DFT results

When Li3Ba2NbN4 (C2/c) is calculated with HSE06, the calculated band gap Eg is 3.43 eV.

We ran SOGGA11 on delafossite PdCoO2 (R-3m) and found that its calculated band gap Eg is 0.00 eV. In experiments on PdCoO2 (R-3m), the band gap is 0 eV (a metal, no gap).

When SrCuGe (110) (I4_1md) (4.6 Å film) is calculated with r2SCAN, the calculated band gap Eg is 0.00 eV.

When PtTa2Se6 (C2/m) is calculated with HISS, the calculated band gap Eg is 0.00 eV.